1. Sr2Mg3O5 (Immm), +0.8% uniaxial strain along [001]: HSE06 hybrid DFT (remark: without LO-TO splitting) ω_max(Γ) 591 1/cm
2. LaYAuZn (F4̄3m, no. 216): r2SCAN meta-GGA min. optical phonon freq. at Γ (imag. as negative) 55.32 1/cm
3. In₃Ga₃SSe₅ (Cm, no. 8), (001)-plane biaxial strain: +1.5%, cell clamped out of plane: SevenNet-0+D3(BJ) (machine-learned potential) (remark: without LO-TO splitting) ω_max(Γ) 280 1/cm
4. YZnSn2 (P4/nmm): HSE06 hybrid DFT mean atomic volume 23 Å3/atom
5. YPt₂Zn₃ (Imm2, no. 44): MACE-MPA-0 (machine-learned potential) Voigt–Reuss–Hill shear modulus 39.19 GPa, E_VRH 105.9 GPa, νH 0.351, polycrystalline longitudinal sound velocity 3.969 km s⁻¹, S-wave velocity of the polycrystalline material 1.899 km s⁻¹, θD from elastic constants 246.3 K
6. ordered Ta₀.₅Nb₀.₅Si₂ (Cm, no. 8): r2SCAN meta-GGA lattice parameter a 9.428 angstrom, b 2.787 angstrom, unit-cell parameter c 8.208 angstrom, ρ_calc 6.579 g/cm3, ⟨dNN⟩ 2.577 angstrom, cell angle beta (conventional cell) 115.3 °
7. Zr₄Ru (I4/m, no. 87): PET-MAD-S 1.6 (machine-learned potential) min. optical phonon freq. at Γ (imag. as negative) 74.33 1/cm
8. VMo3 (Fm-3m), on the lattice of NbMo3: GGA-PBEsol total EPC strength λ 0.289, electron mean free path λ (300 K) 13.44 nm
9. calcite-type strontium carbonate (R3̄c, no. 167): GGA-PBEsol mean atomic volume 14 Å3/atom; vs experimental value: SrCO3 (Pnma): volume = 12.84 Å³/atom (diffraction)
10. ScAl3N4 (Pm), +2% biaxial strain in the (100) plane: DD-RSH-CAM computed energy band gap 5.1 eV
11. high-pressure δ-vanadium pentoxide, shear strain of +4.5% between the [001] and [010] directions: GGA-PBEsol total energy per atom referenced to zero strain 3.255 meV atom⁻¹, shear stress component 2.292 GPa
12. RbScZnCl6 (P312): GGA-PBEsol highest phonon frequency at q = 0 for the cell used in the calculation 320.8 1/cm
13. MoNi₄ (R3̄m, no. 166): GGA-PBEsol θD from elastic constants 412.0 K
14. double perovskite Ba₂CdTeO₆: r2SCAN0 computed energy band gap 4.1 eV; vs experimental value: Ba2CdTeO6 (I4/m): band gap = 3.3 eV (powder, diffuse reflectance)
15. Li₂AuCl (Fm3̄m, no. 225): DFT-LDA (remark: without LO-TO splitting) ω_max(Γ) 253 1/cm
16. CoNiZnSi (F4̄3m, no. 216): HSE06 hybrid DFT (remark: doubtful) mean atomic volume 11 Å3/atom